We ran r2SCAN-L on Rb2HfCl6 (rubidium hafnium chloride) (P-3m1) (remark: doubtful) and found that its electron band mass is 1.96 m_0. When Sc4AgAl3 (I4/mmm) is calculated with LDA, the V/N is 18.5 Å^3/atom. We ran PBEsol on HfZrO4 (HZO) (Pmn2_1) and found that its polycrystalline shear modulus in the Voigt-Reuss-Hill approximation is 105.4 GPa, its Young's modulus (Voigt–Reuss–Hill average) is 277.9 GPa, its Poisson's ratio (Hill) is 0.318, its vL (polycrystal) is 6.481 km/s and its polycrystalline shear wave velocity is 3.346 km/s. When Al5AsSb4 (R3m) (at 1 GPa) is calculated with HSE06, the calculated smallest direct gap is 1.110 eV. We ran WC+SOC on Ti2Rh (I4/mmm) (-3% uniaxial strain along [001]) and found that its calculated bandgap energy is 0.00 eV. In the lab, unstrained Ti2Rh (phase not stated) shows a band gap of 0 eV (a metal, no gap). We ran PET-MAD-S 1.6 (machine-learned potential) on GeSi5C2 (R3m) and found that its formation energy is 0.30 eV/atom. When ferroelectric lithium niobate (R3c) (at 6 GPa) is calculated with PBEsol (remark: without LO-TO splitting), the ω_max(Γ) is 895 cm-1. Experiment gives LiNbO3 (R-3) at ambient pressure a highest zone-centre phonon of 738 cm⁻¹ (powder, Raman scattering). We ran r²SCAN on CSi3 (P2/m) and found that its C-site bond length averaged over the 4 nearest neighbours is 1.836 Å.